{"formula": "L10 PtFe", "xc": "EAM (force field)", "volume per atom [Å^3/atom]": 12.8, "expt.": "volume = 13.70 Å³/atom (diffraction)"}
{"formula": "hexagonal MoW3S8", "sg": "P-6m2, #187", "case": "-4.5% biaxial strain in the (0001) plane", "xc": "PBE+D3(BJ)", "volume per atom [Å^3/atom]": 16.1}
{"formula": "hexagonal Al4AsPSe3", "sg": "P-6m2, #187", "xc": "DFT (r2SCAN)", "DOS near E_F (about ±0.2 eV) [states/eV per atom]": 0.120}
{"formula": "TiN", "case": "+1% uniaxial strain along [110]", "xc": "DFT (r2SCAN)", "DOS near E_F (about ±0.2 eV) [states/eV per atom]": 0.417, "average band velocity magnitude at E_F [10⁵ m/s]": 7.137, "strain-induced change in total energy [meV/atom]": 1.248, "tension-positive uniaxial stress [GPa]": 4.564}
{"formula": "tetragonal PdCoSi4", "sg": "P4/mmm, #123", "xc": "DFT (PBE)", "calculated energy gap [eV]": 0.00}
{"formula": "cubic Mn3Sb4O6F6", "sg": "I-43m, #217", "xc": "DFT (r2SCAN)", "largest local spin magnetic moment μ_spin [μ_B]": 4.590}
{"formula": "trigonal ZnCdSSe", "sg": "P3m1, #156", "case": "-1.5% biaxial strain in the (11-20) plane", "xc": "DFT (r2SCAN)", "perpendicular strain ε_⊥ along the (11-20) normal [%]": 1.628}
{"formula": "trigonal Al3PAs2", "sg": "P3m1, #156", "xc": "PBE+D3(BJ)", "bulk modulus B [GPa]": 78}